Q: What does r2SCAN+rVV10 give for rhombohedral Ag3AsSe3 in No. 161?
A: The ΔEf is -0.12 eV per atom.
In the lab, it shows a formation enthalpy of -102 kJ/mol (at 298 K, by electromotive force measurements).

Task: estimate the r2SCAN meta-GGA result for hexagonal Li7N2F in No. 186.
Answer: ΔEf -0.89 eV per atom

Task: estimate the r2SCAN+U result for tetragonal strontium titanium fluoride (SrTiF4) in No. 141.
Answer: ΔEf -3.76 eV per atom

Q: What does r2SCAN meta-GGA give for tetragonal rubidium manganese chromium sulfide (RbMnCrS2) in No. 119?
A: The ΔEf is -0.81 eV per atom.

Task: estimate the r2SCAN meta-GGA result for trigonal potassium nickel cobalt fluoride (K2Ni2CoF9) in No. 156.
Answer: ΔEf -2.47 eV per atom

Task: estimate the r2SCAN meta-GGA result for trigonal manganese iron cobalt germanide (Mn2FeCo2Ge) in No. 164.
Answer: ΔEf -0.10 eV per atom

Q: What does r2SCAN+rVV10 give for monoclinic Rb4PdC16Cl6 in No. 6?
A: The ΔEf is -0.75 eV per atom.

Task: estimate the r2SCAN meta-GGA result for hexagonal intermetallic La3OsIr2Ga3 in No. 189.
Answer: ΔEf -0.65 eV per atom